Computed values

AsSr [Immm] by PET-OMat-S (machine-learned potential) → volume 33.3 Å³ per atom
AgGeNO [Pmc21] by r²SCAN+D3(BJ)-ATM → formation energy -0.53 eV per atom
Ag2LiRhH6 [P-3m1] by optB88-vdW → bulk modulus 36 GPa
Ta5Si [R-3m] by SevenNet-0 (machine-learned potential) (remark: doubtful: the cells may differ in a second way, such as a distortion that only some of them made, so their differences needn't come from the stated change; without LO-TO splitting) → highest zone-center phonon 461 cm⁻¹
TiZrO4 [Pmc21], on the lattice of TiGeO4 by DD-r²SCANH → calculated smallest direct gap 5.548 eV; vs observed: unstrained TiZrO4 (alloy, Pbcn): band gap 3.65 eV (diffuse reflectance at room temperature)
Bi4CaO8Sr [Cm] by rVV10 → bulk modulus 34 GPa
BiGa3P2 [P3m1] by vdW-DF → calculated band gap 0.00 eV
RaSr2Se3 [P-3m1] by rev-vdW-DF2 → hole mass (harmonic mean over directions) 0.432 m_e
MgZn2CdTe4 [Pm] by DFT-PBEsol → lowest optical phonon at the zone centre (negative if imaginary) 35.95 cm⁻¹
Al3Ga4P7 [R3m] by DFT (LDA) → calculated band gap 1.33 eV
KTlGeCl6 [F-43m] by DFT-HSE06 → lowest optical phonon at the zone centre (negative if imaginary) 12.08 cm⁻¹
AuNiSbSn [P3m1] by MACE-MPA-0 (machine-learned potential) → elastic constant C44 34.65 GPa, Poisson's ratio (Hill average) 0.341, longitudinal speed of sound in a polycrystal 3.605 km/s, transverse speed of sound in a polycrystal 1.771 km/s, elastic Debye temperature 215.7 K